1. K2GaF5 (P4/mmm): SG4 G_VRH 10.93 GPa, Young's modulus E in the Hill approximation 28.46 GPa, elastic modulus C11 40.54 GPa, elastic modulus C12 4.59 GPa, elastic modulus C13 11.36 GPa
2. V2MoRu (Fm-3m): DFT (PBEsol) (remark: doubtful) average vF 3.076 10⁵ m/s
3. MgZrIrIn (F-43m): DFT (PBEsol) elastic modulus C44 97.48 GPa, ν_VRH 0.335, speed of sound (longitudinal, polycrystalline) 4.612 km/s, aggregate shear-wave velocity VS 2.297 km/s, Debye temperature ΘD from the average sound velocity 295.0 K
4. MgCo5 (P-62m): AM05 formation energy 0.15 eV/atom
5. W2RuNi (P4/mmm): r2SCAN+rVV10 average DOS within approximately ±0.2 eV of the Fermi level 0.516 states/eV per atom, average vF 5.350 10⁵ m/s
6. TaRh2 (Cmmm), -1.6% (001) biaxial strain: HSEsol+SOC computed bandgap 0.00 eV
7. corundum-type titanium sesquioxide (R-3c): optB88-vdW computed bandgap 0.00 eV [expt.: band gap = 0.1 eV (corundum, approximate, low-temperature insulating phase)]
8. Y2TaNbO8 (P2): r2SCAN meta-GGA formation energy -3.52 eV/atom
9. ordered GaP0.5As0.5 (P3m1), -0.5% (0001) biaxial strain: GFN1-xTB (tight binding) strain energy Es 0.523 meV per atom, average in-plane stress (tensile positive) -0.738 GPa
10. W3Mo3SnGe (R3): DFT (PBEsol) B0 257 GPa
11. Heusler HfPd2Sn (Fm-3m), -1.6% biaxial strain in the (001) plane: HSE06 hybrid DFT (remark: without LO-TO splitting) highest optical phonon frequency at Γ 149 cm^-1
12. Ta2NbW5 (P-4m2): rev-vdW-DF2 mean atomic volume 16.5 Å3/atom
13. Pb6SSe5 (C2/m), +0.5% (100) biaxial strain: GFN1-xTB (tight binding) frequency of the lowest Γ-point optical mode (negative values denote imaginary frequencies) -73.72 cm^-1
14. ordered ZnS0.75Se0.25 (P-4m2), at a pressure of 8 GPa: r2SCAN meta-GGA cell parameter a 3.750 Å, c lattice constant 10.59 Å, calculated density 4.870 g/cm³, mean nearest-neighbour (NN) spacing 2.284 Å, minimum first-shell distance around S 2.273 Å, first-shell S bond distance (max.) 2.275 Å
15. LiSr2AgAs2 (P-6m2): DFT (PBEsol) frequency of the lowest Γ-point optical mode (negative values denote imaginary frequencies) 50.76 cm^-1
16. BaRh3B2 (P6/mmm): HSE06 hybrid DFT average DOS within approximately ±0.2 eV of the Fermi level 0.235 states/eV per atom, G_VRH 106.4 GPa, Young's modulus E in the Hill approximation 269.7 GPa, elastic modulus C11 343.0 GPa, elastic modulus C12 131.1 GPa, elastic modulus C13 91.18 GPa
17. Si3C (R3m), at 2.5 GPa: Tersoff (force field) mean atomic volume 14.2 Å3/atom
18. SrMgSn2Al (I-4m2): DFT-LDA average DOS within approximately ±0.2 eV of the Fermi level 0.347 states/eV per atom
19. Zr3SiSe (Cmcm): r2SCAN meta-GGA (remark: without LO-TO splitting) highest optical phonon frequency at Γ 350 cm^-1
20. Ga3AlBN5 (R3m): rev-vdW-DF2 (remark: doubtful: it includes the strain energy of another functional's geometry) formation energy -0.71 eV/atom
21. HfThCl8 (I-4m2), +1.5% (110) biaxial strain: r2SCAN+D3(BJ)-ATM (remark: without LO-TO splitting) highest optical phonon frequency at Γ 350 cm^-1
22. Cu4S3O (I-42m): PBEsol+DMFT computed bandgap 0.00 eV
23. BaPtGa (P63/mmc), on the lattice of SrPtGa: DFT (PBEsol) basal-plane resistivity due to electron-phonon scattering at room temperature 24.85 uOhm cm, c-axis electron-phonon resistivity at room temperature 35.03 uOhm cm, λ 0.560, electronic mean free path at room temperature 5.436 nm
24. AgNaCdSiS4 (I-4): DFT (PBEsol) (remark: without LO-TO splitting) highest optical phonon frequency at Γ 513 cm^-1
25. KGdTe2 (R-3m), +0.8% axial strain in the [0001] direction: HSE06 hybrid DFT mean atomic volume 36.6 Å3/atom [expt.: unstrained KGdTe2 (R-3m): volume = 35.66 Å³/atom (diffraction)]
26. Pd3FeAg2 (P4/mmm): EAM (force field) (remark: doubtful: it relaxed to a cell whose proportions differ from the given one's by over 8%) frequency of the lowest Γ-point optical mode (negative values denote imaginary frequencies) 59.97 cm^-1
27. CaSn3Se4 (Cmmm): r2SCAN meta-GGA frequency of the lowest Γ-point optical mode (negative values denote imaginary frequencies) -45.98 cm^-1
28. Pd2Cu3In (P-62m), lattice fixed to that of Au2Cu3In: DFT-LDA computed bandgap 0.00 eV
29. indium(III) nitride, -2.4% axial strain in the [11-20] direction: r2SCAN meta-GGA strain averaged over the two transverse directions 0.758 %
30. MgGeSe2 (R-3m): WC formation energy -0.73 eV/atom
31. Sr2RuGaO6 (Fm-3m): HSE12s (remark: not the ground state) effective mass of electrons 1.19 mₑ
32. TiSnS4 (P-3m1), +0.75% (0001) biaxial strain: r2SCAN+D3(BJ) cell parameter a 3.571 Å, c lattice constant 11.58 Å, calculated density 3.830 g/cm³, mean nearest-neighbour (NN) spacing 2.501 Å, minimum first-shell distance around S 2.457 Å, first-shell S bond distance (max.) 2.545 Å